Simulation summary

DFT (r2SCAN) gives AgCl<sub>6</sub>CrRb<sub>2</sub> (Fm-3m, cubic) an E<sub>form</sub> of -1.69 eV/atom.
r²SCAN+rVV10 gives Ca<sub>4</sub>O<sub>6</sub>Pd (R-3c, rhombohedral) a net spin moment of 0.00 μ_B/atom.
DFT (r2SCAN) gives S<sub>3</sub>Y<sub>2</sub> (C2/m, monoclinic) a B<sub>0</sub> of 44 GPa.
DFT (r2SCAN) gives the AsBaFMn(112) surface (P4/nmm, tetragonal) an ionization potential of 3.63 eV.
r²SCAN, for the best-conducting or the mean polarisation gives Sc5Se4S (I4/m) a lowest plasmon energy for the most conductive or the average polarisation of 2.30 eV.
DFT (r2SCAN) gives DyAgSi (P-62m) an E<sub>form</sub> of -0.65 eV/atom.
DFT (r2SCAN) gives CaIn<sub>6</sub>Ni<sub>4</sub> (I-42m, tetragonal) a cell volume per atom of 19.2 Å³ per atom.
DFT (r2SCAN) predicts that the Al<sub>6</sub>Mn<sub>6</sub>Tm(010) surface (Imm2, orthorhombic) has a surface energy γ of 1.60 J/m^2.
DFT (r2SCAN) predicts that TaAu3 (P4/mmm) has an intermediate-to-maximum principal plasma frequency ratio of 1, a fraction of incident solar radiation absorbed by a flat surface of 34 %, a luminous transmittance in daylight (10 nm film) of 31 %, a −ε′/ε″ (633 nm) of 0.57, an optical reflectivity at a wavelength of 633 nm of 63 % and a polarised reflectance contrast ΔR at 633 nm of 9 points.
DFT (r2SCAN) gives the LaNiO<sub>6</sub>RuSr(11-1) surface (Pc, monoclinic) (remark: may be polar) a surface energy γ of 1.48 J/m^2.
r²SCAN+rVV10 gives AsCd<sub>2</sub>I (I-42d, tetragonal) an E<sub>form</sub> of -0.35 eV/atom.
DFT (r2SCAN) gives Al₇Fe₅Er (Imm2) a B<sub>0</sub> of 123 GPa.
r²SCAN+rVV10 predicts that the GeS(010) surface (Cmc2<sub>1</sub>, orthorhombic) has an ionization potential of 5.02 eV. Experimentally, GeS (orthorhombic (GeS-type, Pnma)) has an ionisation energy of 5.7 eV (photoemission).
hybrid DFT (HSE06) gives Ga<sub>3</sub>NO<sub>3</sub> (R-3m, rhombohedral) a smallest vertical energy difference, up to 5 eV, between the electron band and the next band near the conduction band edge in HSE06 of 2.18 eV.
r²SCAN, from the optical spectrum gives Sc3TiN4 (Cmmm) an ω<sub>p</sub>,intra of 4.69 eV.
hybrid DFT (HSE06) predicts that Na<sub>2</sub>Se<sub>3</sub>Si (Cmc2<sub>1</sub>, orthorhombic) has a calculated band gap E<sub>g</sub> of 3.16 eV.
DFT (r2SCAN) predicts that GaPdSm (Pnma, orthorhombic) has an E<sub>form</sub> of -0.92 eV/atom.
DFT (r2SCAN) predicts that Pd<sub>2</sub>SbTe (P-6m2, hexagonal) has a hyperbolic bandwidth of 0.00 eV, a CIELAB chroma C*<sub>ab</sub> of 4.3, a L* of 85, an a* (CIE 1976 L*a*b*) of 2, a color coordinate b* of 4 and a minimum principal-axis plasma energy ħω_p,min of 5.33 eV.
DFT (r2SCAN) predicts that Ca2SiSe4 (Pnma) has a κ<sub>L</sub> along a at 300 K (BTE, r2SCAN) of 1.65 W/mK, a κ<sub>L</sub> along b at 300 K (r2SCAN, phonon BTE) of 2.31 W/mK, a lattice thermal conductivity along the c axis at 300 K (BTE, r2SCAN) of 3.10 W/mK, a MFP below which phonons contribute 50% of κ<sub>lat</sub> at 300 K (r²SCAN, BTE) of 40.0 nm, an isotopically pure average lattice thermal conductivity at 300 K (r2SCAN, BTE) of 2.41 W/mK and a fractional four-phonon contribution to the inverse lifetime of heat-carrying phonons at 300 K from Boltzmann transport theory at the r2SCAN level of 8.2 %.
hybrid DFT (HSE06) predicts that GeTe<sub>2</sub> (I-42d, tetragonal) has a calculated direct gap E<sub>g</sub>^dir of 1.83 eV.
DFT (r2SCAN) predicts that the Hf<sub>2</sub>N<sub>3</sub>Y(001) surface (I4/mmm, tetragonal) has a surface energy γ of 1.41 J/m^2.
r²SCAN+rVV10 gives Ca<sub>5</sub>Ga<sub>2</sub>Sb<sub>6</sub> (Pbam, orthorhombic) a B<sub>0</sub> of 44 GPa. In the lab, it shows a bulk modulus of 40.9 GPa (speed of sound).
r²SCAN+rVV10 predicts that BaCl<sub>5</sub>Gd (C2/c, monoclinic) (remark: without scattering by spins) has a κ<sub>L</sub> along a at 300 K (BTE, r2SCAN) of 1.01 W/mK, a κ<sub>L</sub> along b at 300 K (r2SCAN, phonon BTE) of 0.68 W/mK, a lattice thermal conductivity along the c axis at 300 K (BTE, r2SCAN) of 1.04 W/mK, an isotopically pure average lattice thermal conductivity at 300 K (r2SCAN, BTE) of 0.92 W/mK and a largest principal value of the r2SCAN BTE lattice thermal conductivity tensor at 300 K of 1.24 W/mK.
rev-vdW-DF2 gives Th2SBr2 (R-3m) a cell volume per atom of 28.3 Å³ per atom.